Calculated properties

crystal; symmetry; lab value; functional; volume [Å³/atom]
BaO; No. 187; -; r2SCAN+rVV10; 20.2
ReSi; P213; volume 13.61 Å³/atom (diffraction); DFT (PBEsol); 13.5
B8Ca4Ge3O24Si; No. 2; -; r2SCAN meta-GGA; 9.9
CoMn8NiPt6; No. 132; -; r2SCAN meta-GGA; 14.2
MgTi4Ni5Pd10; P4/m; -; r2SCAN meta-GGA; 13.7
C2MgNb4; No. 194; -; r2SCAN meta-GGA; 15.2
C2CaO6Sr; No. 26; volume 12.24 Å³/atom (diffraction); r2SCAN meta-GGA; 12.3
Nd4PbTe3; No. 139; -; r2SCAN+rVV10; 32.2
CaTa2F12; R-3; -; r2SCAN+rVV10; 14.2
AgGeSiP3; Cm; -; r2SCAN meta-GGA; 20.1
MgCdZn2S4; P-4m2; -; r2SCAN meta-GGA; 21.7
BeF4LuO4PZn; No. 8; -; r2SCAN meta-GGA; 12.2
Hf2Se3; No. 70; -; r2SCAN+rVV10; 22.1
ZrSi2-type Ge2Lu; -; -; r2SCAN meta-GGA; 20.1
Sc2Si; No. 62; -; r2SCAN meta-GGA; 19.6
Al7Pa2Ta4; No. 166; -; r2SCAN meta-GGA; 17.7
Ba2NbO6Zr; No. 147; -; r2SCAN meta-GGA; 15.2
AsBiSe; No. 62; -; r2SCAN+rVV10; 26.4
CsSc3Te4; No. 166; -; r2SCAN meta-GGA; 30.5
LuPuO4; I41/amd; -; r2SCAN meta-GGA; 12.2
O3Sr2Zn; No. 71; -; r2SCAN meta-GGA; 14.9
Au2Co2Ta3; No. 139; -; r2SCAN meta-GGA; 15.8
Al21LiTe40Zn8; No. 81; -; HSE06 hybrid DFT; 31.2
Ag2CdS2Se2Sn; No. 7; -; r2SCAN+rVV10; 25.8
B16Bi8Fe7O48Pr; No. 1; -; r2SCAN+U; 11.1
NOZr3; No. 148; -; r2SCAN meta-GGA; 14.4
Al5Ca6Hf17Sr2Te12Y4; No. 139; -; r2SCAN meta-GGA; 25.9
KTe2Y; No. 166; -; r2SCAN+rVV10; 35.0
BaCu2GeS2Se2; No. 152; -; r2SCAN meta-GGA; 23.3
C2Ca; No. 164; C2Ca (P-1): volume 16.32 Å³/atom (diffraction); r2SCAN+rVV10; 18.9
Al2Ga7Li2NaTi8; No. 63; -; r2SCAN+rVV10; 16.7
chalcopyrite GeP2Zn; No. 122; volume 20.05 Å³/atom (diffraction); HSE06 hybrid DFT; 20.1